Calculated properties

Compound	Symmetry	System	Method	Remark	Result	experiment
SnMnS3	P21/m, #11	-	HSE06	-	max. atomic spin moment ms 3.554 μB	-
Ca2MnSbO6	C2/m, #12	[001]–[010] shear strain: +2.4%	r2SCANh	not the ground state	max. atomic spin moment ms 3.461 μB	-
LaMnOTe2	C2/m, #12	-	HSE06	-	max. atomic spin moment ms 4.372 μB	-
Ag3VSe4	Imm2	-	HSE06	-	max. atomic spin moment ms 1.012 μB	-
Tl6Fe2O5	Cm	on the lattice of K6Fe2O5	GGA-PBEsol	-	max. atomic spin moment ms 2.845 μB	-
Cs2FeSe2	Ibam, #72	-	HSE06	-	max. atomic spin moment ms 3.571 μB	-
Ca2Ru3O8	C2/m, #12	-	HSEsol	doubtful: the cell isn't fully relaxed	max. atomic spin moment ms 1.299 μB	-
BaFe4O7	P63/m, #176	ε_[1-100] = +1.5%, uniaxial	r²SCAN	not the ground state	max. atomic spin moment ms 4.102 μB; strain-induced change in total energy 1.207 meV atom⁻¹; uniaxial stress (+ tensile, − compressive) 1.890 GPa	-
GeCrF6	R-3m, #166	lattice parameters set to GeWF6 values	HSE06	-	max. atomic spin moment ms 3.722 μB	-
Ca3FeN3	Cmcm, #63	-	SCAN+rVV10	-	max. atomic spin moment ms 2.266 μB	-
Na2MnSiSe4	P-4, #81	-	optB88-vdW	-	max. atomic spin moment ms 4.423 μB	-
delafossite CuMnO2	R-3m, #166	-	HSE06	-	max. atomic spin moment ms 4.004 μB	CuMnO2 (triclinic, magnetically ordered, P-1): ordered moment 3.05 μB (powder, for Mn, earlier neutron diffraction)
Hg4MnSe4Te	I-4, #82	-	HSE06	-	max. atomic spin moment ms 4.560 μB	-
CrPt2In	P4/mmm	+2.4% biaxial strain in the (001) plane, other dimensions held	MN15-L	-	max. atomic spin moment ms 4.042 μB	-
Cs2UI6	P-3m1	-	HSE06	-	max. atomic spin moment ms 2.014 μB	-
Cr3Hf2Ta3C8	P2/m	+1.5% uniaxial strain along [001]	GGA-PBEsol	-	max. atomic spin moment ms 1.652 μB; uniaxial stress (+ tensile, − compressive) 6.496 GPa	-